First-principles data

formula & space group & method & remark & maximum zone-center phonon frequency (no LO-TO splitting) [1/cm] & expt. \\
\hline
TiSe$_2$ & R$\bar{3}$m, #166 & r2SCAN+rVV10 & has imaginary modes; without LO-TO splitting & 301 & - \\
NH4Al(CO3)(OH)2 & Pnma & r2SCAN+rVV10 & without LO-TO splitting & 3589 & - \\
WMo$_2$Se$_2$S$_4$ & P3m1, #156 & r2SCAN+rVV10 & without LO-TO splitting & 466 & - \\
Sr$_4$As$_2$Te & Fd$\bar{3}$m, #227 & r2SCAN+rVV10 & without LO-TO splitting & 183 & - \\
Tb$_7$CoI$_{12}$ & R$\bar{3}$, #148 & r2SCAN+rVV10 & without LO-TO splitting & 255 & - \\
Co$_2$V$_2$O$_5$(SeO$_3$)$_2$ & P2$_1$/m, #11 & r2SCAN+U & without LO-TO splitting & 973 & - \\
ordered Sn$_{0.8}$Ge$_{0.2}$Te$_{0.8}$Se$_{0.2}$ & R3m, #160 & r2SCAN+rVV10 & without LO-TO splitting & 157 & - \\
CsIO$_3$ & Pmn2$_1$, #31 & r²SCAN & without LO-TO splitting & 797 & - \\
LaBS$_3$ & Pna2$_1$, #33 & r²SCAN & without LO-TO splitting & 874 & - \\
ordered GaSb$_{0.75}$As$_{0.25}$ & P$\bar{4}$3m, #215 & r2SCAN+rVV10 & without LO-TO splitting & 236 & - \\
wolframite-type ScNbO4 & P2/c & r²SCAN & without LO-TO splitting & 821 & - \\
Ca$_2$AlCrO$_5$ & Ima2, #46 & r2SCAN+U & without LO-TO splitting & 822 & - \\
MgSb$_2$Se$_4$ & C2/m, #12 & r2SCAN+rVV10 & without LO-TO splitting & 248 & - \\
Sr$_2$SnO$_2$S$_2$ & C2/m, #12 & r²SCAN & without LO-TO splitting & 609 & - \\
KSr(CO3)F & P-6m2 & r²SCAN & has imaginary modes; without LO-TO splitting & 1442 & - \\
Ra3In2O5Cl2 & I4/mmm & r²SCAN & without LO-TO splitting & 691 & - \\
K7Nb(SO4)6 & R-3 & r²SCAN & without LO-TO splitting & 1258 & - \\
Bi$_2$GeO$_5$ & Cmc2$_1$, #36 & r²SCAN & without LO-TO splitting & 855 & - \\
AlV$_3$O$_6$ & C2, #5 & r2SCAN+U & has imaginary modes; without LO-TO splitting & 751 & - \\
AgZn$_2$InS$_4$ & I$\bar{4}$2m, #121 & r²SCAN & without LO-TO splitting & 334 & - \\
LaO(NO$_3$) & Pmmn, #59 & r²SCAN & has imaginary modes; without LO-TO splitting & 1518 & - \\
wurtzite-stannite Cu$_2$CdGeS$_4$ & Pmn2$_1$, #31 & r²SCAN & without LO-TO splitting & 388 & highest zone-centre phonon = 388 cm⁻¹ (powder, 295 K, micro-Raman) \\
Na$_2$GeS$_3$ & P2$_1$/c, #14 & r²SCAN & without LO-TO splitting & 429 & - \\
Ag$_2$Cr$_2$TiS$_6$ & P$\bar{3}$1m, #162 & r²SCAN & without LO-TO splitting & 347 & - \\